Computed values

| Formula | Symmetry | lab value | Method | Volume [Å³/atom] |
|---|---|---|---|---|
| Y12Co5Ga | Immm | - | r²SCAN | 24.5 |
| MnRh2O6 | P42/mnm | - | r2SCAN+U | 10.0 |
| KMoCl6 | C2/c | - | r2SCAN+U+rVV10 | 27.0 |
| Ba3 Cl2 O5 Yb2 | I4/mmm, no. 139 | - | r²SCAN | 19.7 |
| Ir2 Ni1 O9 Sr3 | P-3m1, no. 164 | - | r2SCAN+U | 12.3 |
| Br8 Co2 Rb1 Sr1 | P-1, no. 2 | - | r2SCAN+U+rVV10 | 32.9 |
| Mg1 Nb3 Se6 | P6₃22, no. 182 | - | r²SCAN | 21.5 |
| KMo2P3O14 | P21 | - | r²SCAN | 15.1 |
| Cl5 La1 Zn1 | C2/c, no. 15 | - | r2SCAN+rVV10 | 31.1 |
| Na1 O6 Pa1 Sc2 | R3, no. 146 | - | r²SCAN | 13.1 |
| La3CBi | Cmmm | - | r2SCAN+rVV10 | 28.3 |
| Fe1 Mg2 O8 Ta2 | C2/c, no. 15 | - | r2SCAN+U | 11.3 |
| Al2 Cr1 Ir2 Mn1 Ti2 | P-4m2, no. 115 | - | r²SCAN | 13.8 |
| Ag4 Au1 Sr1 | F-43m, no. 216 | - | r²SCAN | 20.6 |
| SmRh2Ge2 | I4/mmm | - | r²SCAN | 17.8 |
| Pd9 Te2 Zr1 | P4/mmm, no. 123 | - | r²SCAN | 16.6 |
| Al1 Ir5 | Cmmm, no. 65 | - | r²SCAN | 14.1 |
| Ag2 F8 Hg1 Ru1 | P2/m, no. 10 | - | r²SCAN | 15.5 |
| Ga4 In4 Sn1 | I4/mmm, no. 139 | - | r²SCAN | 22.8 |
| Fe2 Ga1 Rh5 | Pbam, no. 55 | - | r²SCAN | 13.6 |
| Rb3 Sb2 Tb1 Te6 | C2/m, no. 12 | - | r2SCAN+rVV10 | 37.0 |
| SrRuSbO6 | P312 | - | r²SCAN | 14.2 |
| Gd1 K1 O12 P4 | P2₁/c, no. 14 | volume = 13.55 Å³/atom (293 K, diffraction) | r²SCAN | 13.5 |
| ordered Zr₀.₇₅Ti₀.₂₅Mn₂ | P3m1, no. 156 | - | r²SCAN | 16.1 |
| Ca2 Eu1 Ir1 O6 | R-3, no. 148 | - | r²SCAN | 13.4 |
| Ba1 Ir1 Zn3 | Pm-3m, no. 221 | - | r²SCAN | 23.1 |
| CsLu2F8 | Cmmm | - | r²SCAN | 15.2 |
| Ca2 Ir1 Ru1 Sn4 | Amm2, no. 38 | - | r²SCAN | 22.3 |
| Sr3IrGe3 | Cmcm | - | r²SCAN | 24.8 |
| SrCu2GaS4 | I-42m | - | r²SCAN | 19.8 |
| ordered Zr₀.₂₅Ti₀.₇₅Zn | P4/mmm, no. 123 | - | r²SCAN | 16.1 |
| Sc2PdAl8 | P4/mmm | - | r²SCAN | 17.1 |